Simulation summary

Within mBEEF, Sb at the Pb position (site 4 of 4) in MgPb4S2Se3 (space group Cm) (1 in 12) is found to have a calculated widest gap near the Fermi level of 0.304 eV and a calculated gap between filled and empty levels of 0.000 eV. Zn at the Cd position (site 3 of 3) in CdI2 (space group P-3m1) (1 in 12) was studied in HSE06+D3(BJ), where its calculated widest gap near the Fermi level equals 3.156 eV and its calculated gap between filled and empty levels equals 3.156 eV. Measurements on CdI2 (4-layer polytype, P-3m1) find a band gap of 3.1 eV (film, 150 nm, 295 K, optical absorption). Within r²SCAN, Ta at the Sn position in Ca2SnO4 (space group Pbam) (1 in 4) is found to have a calculated widest gap near the Fermi level of 3.160 eV and a calculated gap between filled and empty levels of 0.000 eV. Experiment gives undoped Ca2SnO4 (Pbam) a band gap of 5.05 eV. Within revPBE0, Cr at the Lu position in M-type LuTaO4 (1 in 4) is found to have a calculated widest gap near the Fermi level of 5.097 eV, a calculated gap between filled and empty levels of 5.097 eV, a net spin moment of the cell of 3 μB and a largest spin moment on one atom of 2.614 μB. Within HSE, Cd3Zn3S4Se2 (space group P-4m2) is found to have a calculated widest gap near the Fermi level of 2.221 eV and a calculated gap between filled and empty levels of 2.221 eV. Ru at the Si position in Si2N2O (space group Cmc2_1) (6.25% Ru) was studied in HSE, where its calculated widest gap near the Fermi level equals 2.869 eV and its calculated gap between filled and empty levels equals 2.869 eV. Ni substituting for Zr in ZrGeO4 (space group I41/a) (1 in 4) was studied in CAM-B3LYP (remark: doubtful), where its calculated widest gap near the Fermi level equals 4.809 eV. Within HSE, ordered Ba0.5Sr0.5Al2O4 (space group Imm2) is found to have a calculated widest gap near the Fermi level of 6.150 eV and a calculated gap between filled and empty levels of 6.150 eV. MgScTaO5 (space group Amm2) was studied in HSE, where its calculated widest gap near the Fermi level equals 5.412 eV and its calculated gap between filled and empty levels equals 5.412 eV. Vanadium at the Sn position in chalcopyrite-type ZnSnSb2 (10% V) was studied in GGA-PBEsol (remark: doubtful: the moment doesn't fit the electron count, so bands are partly filled on this k-mesh), where its calculated widest gap near the Fermi level equals 0.239 eV and its calculated gap between filled and empty levels equals 0.000 eV. In the lab, undoped ZnSnSb2 (I-42d) shows a band gap of 0.4 eV. A neutral Zn self-interstitial in Mg2Zn4S3Se3 (space group Pm) (24-atom cell) was studied in HSE, where its calculated widest gap near the Fermi level equals 1.084 eV and its calculated gap between filled and empty levels equals 0.945 eV. Within HISS+SOC, Ba at the Mg position (12-fold site) in MgB7 (space group Imma) (1 in 4) (remark: doubtful: the k-points may have missed a band edge, or a crossing of bands) is found to have a calculated widest gap near the Fermi level of 0.228 eV and a calculated gap between filled and empty levels of 0.228 eV. When undoped MgB7 (Imma) is measured, the band gap is 1.9 eV (single crystal, UV-vis spectroscopy).